Compound, Space group, System, Method, Result, lab value
orthorhombic Co5Cr2Mn, Cmmm, -, SevenNet-0 (machine-learned potential), lowest optical-branch frequency at the BZ center (negative for an imaginary mode) 103.6 cm-1, -
SnSe, P-6m2, -, r2SCAN, average DOS within approximately ±0.2 eV of the Fermi level 0.260 states/eV per atom; average band velocity magnitude at E_F 6.557 10⁵ m/s; arithmetic mean of the Voigt and Reuss shear moduli 11.09 GPa; aggregate Young's modulus Y (VRH) 30.79 GPa; second-order elastic constant C11 46.01 GPa; second-order elastic constant C12 38.17 GPa, "SnSe (Pnma): shear modulus 9.7 GPa (ultrasonic pulse echo); SnSe (α, Pnma): Young's modulus 39 GPa"
wolframite-type FeNbO4, -, -, r2SCAN, V/N 11 Å³/atom, volume 10.82 Å³/atom (diffraction)
monoclinic BCuSSe, Cc, +1.6% (100) biaxial strain, sX-LDA, photon energy at which the absorption coefficient reaches 10 μm⁻¹ 3.567 eV; 589 nm reflectivity 24.20 %; n at 589 nm 2.937; extinction coefficient at 589 nm 0.000; n at 193 nm 2.249; extinction coefficient at 193 nm 1.214, -